| Formula | Space group | Case | experiment | Method | Calculated energy band gap [eV] |
|---|---|---|---|---|---|
| In2GaSbAs2 | P3m1 | (11-20) surface, 6.6 Å film | - | HSEsol | 0.89 |
| Bi3SbSe3Te3 | Cm | (010) surface, 6.3 Å film | - | PBEsol | 0.00 |
| Cd2AsCl | P3m1 | (11-20) surface, 4.4 Å film | - | WC | 1.76 |
| Sc2GaInO6 | R3, #146 | - | - | PBE | 3.31 |
| SnGeSb2Te5(010) slab | Cm, #8 | slab thickness = 12.4 Å | - | HSEsol | 0.79 |
| Zn2Cd2TeSe3 | R3m, #160 | - | - | PBE+D3(BJ) | 0.00 |
| In3Al2As2Sb3 | Imm2 | (100) surface, 4.4 Å film | - | r2SCAN | 1.29 |
| ZrHf3S5Se3 | Pm, #6 | 2D form, thickness 1 layer | - | r²SCAN+rVV10 | 1.06 |
| HfSSe | P2/m | sheet, 3 layers | - | GLLB-SC | 1.41 |
| ordered Zn0.5Hg0.5Te | R3m, #160 | - | - | HSE06 | 0.68 |
| β-InSe | - | - | band gap 1.34 eV (single crystal, 17 K, optical absorption edge) | HSEsol | 1.05 |
| layered hexagonal AlN(10-10) slab | - | slab thickness = 5.7 Å | bulk AlN (phase not stated): band gap 6.2 eV (298 K, second group's measurement, ±0.1 eV, optical absorption) | PBE | 1.81 |
| Ga2BaAs2 | P2_1/c, #14 | - | - | HSE06@PBE | 1.77 |
| BiAgPCl | R3m, #160 | 2D form, 2-layer-thick film | - | r²SCAN+D3(BJ) | 0.00 |
| Pt4SeS7 | P3m1 | sheet, 2 layers | - | HSE03 | 1.09 |
| Cu2Sb | - | (100)-oriented film, roughly 8 Å in thickness, outermost Cu sites occupied by Au | - | LDA | 0.00 |